With optB86b-vdW, we obtain for PdCs2Se8 [I41/acd, #142] a volume of 32.6 Å³/atom.
With HSEsol, we obtain for AgTe [Pnma] a volume of 25.4 Å³/atom. In the lab, it shows a volume of 25.74 Å³/atom (diffraction).
With revPBE+D3, we obtain for Ga3Rh [P42/mnm, #136] a volume of 17.0 Å³/atom. As measured, Ga3Rh (Cmc21) has a volume of 15.56 Å³/atom (diffraction).
Calculations on hexagonal MgB2 with PBEsol, at 300 K with vibrations, on the crystal relaxed again in that yield a volume of 9.6 Å³/atom. Experimentally, it has a volume of 9.68 Å³/atom (diffraction).
Calculations on PtAs2 [Pa-3] with BEEF-vdW yield a volume of 18.9 Å³/atom. Experimentally, PtAs2 (Pa-3) has a volume of 17.70 Å³/atom (diffraction).
Calculations on β-GeS2 [P21/c] with PBE0 (remark: it relaxed far from the starting structure) yield a volume of 31.3 Å³/atom. When it is measured, the volume is 25.78 Å³/atom (diffraction).
With vdW-DF3-opt2, we obtain for lacunar spinel Mo4GaS8 [F-43m, #216] a volume of 17.7 Å³/atom. In the lab, Mo4GaS8 (F-43m) shows a volume of 17.77 Å³/atom (diffraction).
Calculations on Sn3CdCs2Se8 [P212121, #19] with DFT-PBE yield a volume of 37.9 Å³/atom. Measurements on it find a volume of 33.44 Å³/atom (293 K, diffraction).
With vdW-DF3-opt2, we obtain for rock-salt AgCl [Fm-3m] a volume of 20.9 Å³/atom. In experiments on it, the volume is 21.33 Å³/atom (diffraction).
Calculations on rutile GeO2 [P42/mnm] with BEEF-vdW yield a volume of 9.8 Å³/atom. When it is measured, the volume is 9.20 Å³/atom (diffraction).
With HSEsol, we obtain for Ga2BaSi2O8 [C2/c, #15] a volume of 14.5 Å³/atom. In the lab, it shows a volume of 14.66 Å³/atom (diffraction).
With r²SCAN+rVV10, we obtain for W5Si3-type V5Si3 a volume of 12.8 Å³/atom. Measurements on it find a volume of 13.21 Å³/atom (diffraction).
Calculations on Au2V [Cmcm, #63] with HSEsol yield a volume of 16.3 Å³/atom. In the lab, it shows a volume of 15.93 Å³/atom (diffraction).
With rev-vdW-DF2, we obtain for Ag2KSbS3 [P-1, #2] a volume of 24.5 Å³/atom. Experiment gives it a volume of 24.70 Å³/atom (293 K, diffraction).
Calculations on In2La2BaSe7 [Pbam, #55] with BEEF-vdW yield a volume of 28.9 Å³/atom.
Calculations on δ-NaAsSe2 with vdW-DF2 yield a volume of 29.0 Å³/atom. In experiments on it, the volume is 26.13 Å³/atom (diffraction).
Calculations on beta-FeSi2 with HSEsol yield a volume of 11.8 Å³/atom. As measured, it has a volume of 12.54 Å³/atom (diffraction).
With BEEF-vdW, we obtain for Tl3AsS4 [Pnma] a volume of 31.8 Å³/atom. In experiments on Tl3AsS4 (Pnma), the volume is 27.39 Å³/atom (diffraction).
With vdW-DF-cx, we obtain for LuPrSe3 [Cmcm, #63] a volume of 25.6 Å³/atom. In the lab, it shows a volume of 25.67 Å³/atom (193 K, diffraction).
Calculations on CdNa2Ge2Se6 [Cc, #9] with SCAN yield a volume of 27.6 Å³/atom. Experiment gives it a volume of 27.11 Å³/atom (296 K, diffraction).
With revPBE, we obtain for chalcopyrite AgGaSe2 [I-42d] a volume of 26.5 Å³/atom. As measured, AgGaSe2 (I-42d) has a volume of 24.26 Å³/atom (diffraction).
Calculations on marcasite FeTe2 [Pnnm, #58] with BLYP yield a volume of 23.1 Å³/atom. As measured, it has a volume of 21.44 Å³/atom (diffraction).
Calculations on CuSiO3·H2O [R-3] with LAK yield a volume of 10.1 Å³/atom. Experiment gives it a volume of 9.99 Å³/atom (diffraction).
Calculations on Au2Lu [I4/mmm, #139] with DFT-PBEsol yield a volume of 19.3 Å³/atom.
Calculations on Hf2Au [I4/mmm] with vdW-DF-cx yield a volume of 19.8 Å³/atom. As measured, it has a volume of 20.19 Å³/atom (diffraction).
With DFT-PBEsol, we obtain for spinel Cr2MgO4 a volume of 10.2 Å³/atom. Measurements on Cr2MgO4 (Fd-3m) find a volume of 10.33 Å³/atom (diffraction).
With DFT-r2SCAN, we obtain for K4Si23 clathrate a volume of 20.1 Å³/atom. When K4Si23 (Pm-3n) is measured, the volume is 20.24 Å³/atom (diffraction).
Calculations on orthorhombic Ag2SO4 [Fddd, #70] with MACE-MPA-0 (a learned potential that was trained on PBE), at its own relaxed structure and not DFT's yield a volume of 14.6 Å³/atom. Experimentally, it has a volume of 13.40 Å³/atom (diffraction).
With OFR2, we obtain for B2 NiTi a volume of 13.2 Å³/atom. Experimentally, NiTi (P21/m) has a volume of 13.73 Å³/atom (diffraction).
With PBE+U, we obtain for CoP [Pnma, #62] a volume of 11.5 Å³/atom. Experimentally, it has a volume of 11.66 Å³/atom (diffraction).
With DFT-r2SCAN, we obtain for Tl6SI4 [P4/mnc, #128] a volume of 38.8 Å³/atom. When it is measured, the volume is 36.69 Å³/atom (293 K, diffraction).
Calculations on W2YbLiO8 [P2/c, #13] with DFT (LDA) yield a volume of 11.4 Å³/atom. In experiments on it, the volume is 11.82 Å³/atom (diffraction).